cubic BaF2 (Fm-3m) (at 4 GPa) was studied in PBEsol, where its volume equals 18.2 Å³ per atom. Experimentally, BaF2 (Fm-3m) at ambient pressure has a volume of 19.86 Å³/atom (diffraction).
Within PET-OMAD-S (machine-learned potential), sodium azide (R-3m, no. 166) is found to have an energy of formation of -0.20 eV per atom. In the lab, it shows a formation enthalpy of 21 kJ/mol.
Within HSE06, wurtzite AlN (P63mc) (-0.75% uniaxial strain along [11-20]) is found to have a calculated band gap of 5.60 eV. Measurements on unstrained AlN (wurtzite, P63mc) find a band gap of 6.2 eV (298 K).
Within r2SCAN, lonsdaleite silicon (+1.5% axial strain along [11-20] at fixed cross-section) is found to have an energy relative to the unstrained cell of 2.755 meV/atom and a uniaxial stress, positive in tension of 2.897 GPa.
Ag2In3 (P-3m1) (on the lattice of Pd2In3) was studied in r2SCAN, where its resistivity times mean free path, ρλ (along c) equals 10.36 10⁻¹⁶ Ω m².
Within HSE06@PBE, B1 magnesium oxide is found to have a calculated band gap of 6.52 eV. In experiments on MgO (Fm-3m), the band gap is 7.7 eV (approximate).
C1 Hf1 N1 Ti1 (P4/mmm, no. 123) was studied in PBEsol, where its volume equals 10.8 Å³ per atom.
cristobalite-type BPO4 (I-4) (at 16 GPa) was studied in r2SCAN, where its volume equals 8.7 Å³ per atom. Measurements on BPO4 (I-4) at ambient pressure find a volume of 10.38 Å³/atom (diffraction).
As1 Li2 Na1 (Fm-3m, no. 225) was studied in PBEsol, where its calculated smallest direct gap equals 1.610 eV.
Pt2Si (I4/mmm) (+1.5% biaxial strain in the (001) plane) was studied in revPBE, where its lowest optical phonon at the zone centre (negative if imaginary) equals 131.9 cm⁻¹.
N2 Nb1 Zr1 (P-6m2, no. 187) was studied in PBEsol, where its resistivity times mean free path, ρλ (in the basal plane) equals 18.06 10⁻¹⁶ Ω m² and its resistivity times mean free path, ρλ (along c) equals 8.109 10⁻¹⁶ Ω m².
Within PBE+D3(BJ), SrZn2Sb2 (P-3m1) (+1.5% biaxial strain in the (0001) plane) (remark: doubtful) is found to have a density of states within about 0.2 eV of the Fermi level of 0.046 states/eV per atom.